With HSE06, we obtain for TaVMoIr in F-43m a ΔEf of -0.43 eV/atom.
As measured, unstrained CdGeP2 (I-42d) has a volume of 22.15 Å³/atom (diffraction). Calculations on chalcopyrite CdGeP2 in I-42d (-0.5% biaxial strain in the (001) plane) with r²SCAN yield a volume per atom of 22.4 A^3/atom.
With PBEsol, we obtain for In4AsPSb2 in Cm a polycrystalline shear modulus in the Voigt-Reuss-Hill approximation of 23.87 GPa, an E_Hill of 61.86 GPa, a highest Γ-point phonon frequency of the simulation cell of 299.2 cm^-1, a ΔE_mix vs. Cm In2AsSb and Cm In2PSb of 1.478 meV/atom, a Poisson's ratio (Voigt–Reuss–Hill average) of 0.295 and an empirical Vickers hardness estimate of 3.605 GPa.
Calculations on ScPtRhIn in F-43m with r²SCAN yield a density ρ of 11.22 g/cm3, an average nearest-neighbor distance of 2.802 angstrom, a cell length a of 6.471 angstrom and an average distance from the Rh site to its 8 nearest neighbors of 2.802 angstrom.
With HSE06, we obtain for zinc-blende CuO (-2.4% uniaxial strain along [110]) (remark: doubtful: the cells may differ in a second way, such as a distortion that only some of them made, so their differences needn't come from the stated change) a D(E) averaged from about 0.2 eV below to about 0.2 eV above EF of 0.760 states/eV per atom, a strain energy of 0.102 meV/atom and a tension-positive uniaxial stress of 1.188 GPa.
With HSE06, we obtain for Ba2RuInO6 in Fm-3m (remark: not the ground state) a conduction-band effective mass of 1.51 m0.
With r²SCAN, we obtain for Ta3NbGa4 in Cm a calculated band gap Eg of 0.00 eV.
With LDA, we obtain for Mn2CoGa in F-43m (+1.2% biaxial strain in the (001) plane) (remark: doubtful) a volume per atom of 11.0 A^3/atom.